Crystal & Space group & System & expt. & Method & Remark & Atomic volume [Å³/atom] \\
\hline
Pb2SnTiO6 & Imm2 & - & - & MACE-MPA-0 (machine-learned potential) & - & 14 \\
Hf2Ti2VN5 & C2/m & - & - & MACE-MPA-0 (machine-learned potential) & - & 10 \\
rock-salt LiCl & Fm$\bar{3}$m, no. 225 & biaxially strained by -1% in the (001) plane & unstrained LiCl (Fm-3m): volume 17.00 Å³/atom (diffraction) & r2SCAN & - & 16 \\
SnGeO$_{4}$ & I4$_{1}$md, no. 109 & - & - & PBEsol & - & 11 \\
CuO & P4$_{2}$/mmc, no. 131 & biaxially strained by +0.75% in the (001) plane & unstrained CuO (C2/c): volume 10.11 Å³/atom (diffraction) & PBE & - & 11 \\
HfOF$_{2}$ & P4/mmm, no. 123 & pressure: 3 GPa & - & LDA & - & 16 \\
hexagonal diamond Sn & - & - & Sn (I41/amd): volume 27.06 Å³/atom (298 K, diffraction) & r2SCAN & - & 35 \\
Cd$_{2}$HgZnTe$_{4}$ & P3m1, no. 156 & ordered, space group P3m1, 20% unlike pairs & - & r2SCAN & - & 34 \\
PdSe$_{2}$ & Pa$\bar{3}$, no. 205 & - & PdSe2 (Pbca): volume 21.20 Å³/atom (diffraction) & optB88-vdW & - & 21 \\
RbSn$_{2}$N$_{3}$O$_{12}$ & R$\bar{3}$, no. 148 & - & - & PBEsol & - & 11 \\
Ba2HfCrO6 & P4/mmm & - & - & PBE & - & 14 \\
MoP & P6$_{3}$/mmc, no. 194 & - & MoP (P-6m2): volume 14.35 Å³/atom (diffraction) & optB88-vdW & doubtful: it relaxed to a cell whose proportions differ from the given one's by over 8% & 15 \\
LaBiAl2O6 & P4/mmm & - & - & MACE-MPA-0 (machine-learned potential) & - & 11 \\
Pt$_{2}$Ni$_{2}$GeSi$_{3}$ & Pm, no. 6 & - & - & MACE-MPA-0 (machine-learned potential) & - & 14 \\
HfNbTi2Si4 & Pmmm & at 2.5 GPa & - & PET-MAD-S 1.6 (machine-learned potential) & - & 15 \\
Pd$_{3}$In$_{2}$ & R$\bar{3}$m, no. 166 & - & - & vdW-DF-C09 & - & 17 \\